Within DFT-PBE, the (110) surface of HfSnS4 [I41/a] (6.6 Å film) (remark: doubtful: the gap is so narrow that the bands may be crossed or inverted) is found to have a calculated direct band gap of 0.121 eV.

The (110) surface of BPC$_{2}$ [P222$_{1}$] (8.6 Å thick film) was studied in GLLB-SC, where its calculated direct band gap equals 0.742 eV.

Within DFT-PBEsol, the (110) surface of trilithium antimonide (Li$_{3}$Sb) [Fm-3m] (11.5 Å thick film) is found to have a calculated direct band gap of 0.869 eV. Experiment gives Li3Sb (Fm-3m) a smallest direct gap of 3.1 eV (film, optical).

A slab model of the (11-20) surface of Na$_{2}$HCl (~7 Å slab cut parallel to {110} of the cubic parent structure, with Br occupying the outermost Cl sites) was studied in HSEsol, where its calculated direct band gap equals 4.333 eV.

The (110) surface of 3C-aluminium nitride (10.8 Å thick film) was studied in HSE06@PBE, where its calculated direct band gap equals 4.106 eV. As measured, AlN (F-43m) has a smallest direct gap of 5.93 eV (film, spectroscopic ellipsometry).

Within DFT-PBE, the (010) surface of alumotantite (aluminium tantalate) (5.7 Å thick film) is found to have a calculated direct band gap of 4.459 eV.

Within HSE06@PBE, the (100) surface of Li$_{2}$Sr$_{2}$CTe [Pmn2$_{1}$] (8.2 Å thick film) is found to have a calculated direct band gap of 0.650 eV.

An ultrathin sheet of PbSnBr$_{4}$ [C2/m] (1L) was studied in WC, where its calculated direct band gap equals 2.719 eV.

Within DFT-PBE, the (10-11) surface of ordered Si$_{0.5}$Sn$_{0.5}$ [R-3m] (H-passivated thin film, t = 7.1 Å) is found to have a calculated direct band gap of 0.213 eV.

Within PBE+D3(BJ), the (100) surface of rutile germanium oxide (6.6 Å thick film) is found to have a calculated direct band gap of 2.482 eV. In experiments on bulk GeO2 (rutile, P42/mnm), the band gap is 4.68 eV.

Within HSE06@PBE, an ultrathin sheet of SnPtS$_{2}$Se$_{2}$ [P2/m] (3 monolayers) is found to have a calculated direct band gap of 1.847 eV.

The (11-20) surface of CdInAlO$_{4}$ [R3m] (6.7 Å thick film) was studied in PBEsol+D3(BJ), where its calculated direct band gap equals 1.244 eV.

Within HSE06@PBE, beta-TaNO [P21/c] is found to have a calculated direct band gap of 3.506 eV. In the lab, it shows a smallest direct gap of 2.67 eV (powder, optical).

The (100) surface of GaAl2P3 [I-4m2] (7.7 Å film) was studied in HSE06@PBE, where its calculated direct band gap equals 2.538 eV.

The (10-10) surface of wurtzite mercuric telluride [P6$_{3}$mc] (12.0 Å thick film) was studied in HSE03, where its calculated direct band gap equals 0.831 eV. Measurements on bulk HgTe (F-43m) find a band gap of 0.0 eV (300 K).

Within PBE+D3(BJ), an ultrathin sheet of BiSbSeTe$_{2}$ [R3m] (3 monolayers) is found to have a calculated direct band gap of 0.213 eV.

Within r²SCAN+D4, the (100) surface of ordered Hg$_{0.2}$Zn$_{0.8}$Se$_{0.8}$Te$_{0.2}$ [Imm2] (6.3 Å thick film) is found to have a calculated direct band gap of 1.563 eV.

Within DFT-r2SCAN, the (110) surface of thortveitite-type cadmium pyrovanadate (16.6 Å thick film) is found to have a calculated direct band gap of 3.144 eV.

Within DFT-PBEsol, the (100) surface of ordered Sn$_{0.5}$Si$_{0.5}$O$_{2}$ [P-42$_{1}$m] (8.9 Å thick film) is found to have a calculated direct band gap of 1.994 eV.

Within DFT-PBEsol, ordered In$_{0.5}$Ga$_{0.5}$S [Pmn2$_{1}$] is found to have a calculated direct band gap of 1.707 eV.

Within DFT (LDA), an ultrathin sheet of GaTeCl [Pnnm] (3 monolayers) is found to have a calculated direct band gap of 2.260 eV.

The (11-20) surface of ZrSiC2 [P3m1] (6.6 Å film) was studied in DFT-PBEsol (remark: doubtful: the cells may differ in a second way, such as a distortion that only some of them made, so their differences needn't come from the stated change), where its calculated direct band gap equals 0.693 eV.

Within HSE06@PBE, the (110) surface of rock-salt lithium iodide (8.5 Å thick film) is found to have a calculated direct band gap of 4.664 eV. Measurements on bulk LiI (Fm-3m) find a band gap of 6.4 eV.

Within DFT-HSE06, an ultrathin sheet of bismuth(III) telluride (Bi$_{2}$Te$_{3}$) [R-3m] (1L) is found to have a calculated direct band gap of 1.826 eV. When bulk Bi2Te3 (R-3m) is measured, the smallest direct gap is 0.18 eV.